Simulation summary

[hybrid DFT (HSE06)] magnesium phosphide (P-4m2): volume = 21.9 A^3/atom; vs experimental value: Mg3P2 (Pn-3m): volume 20.75 Å³/atom (diffraction)
[DFT (r2SCAN)] TlPbBi (P-6m2): volume = 31.3 A^3/atom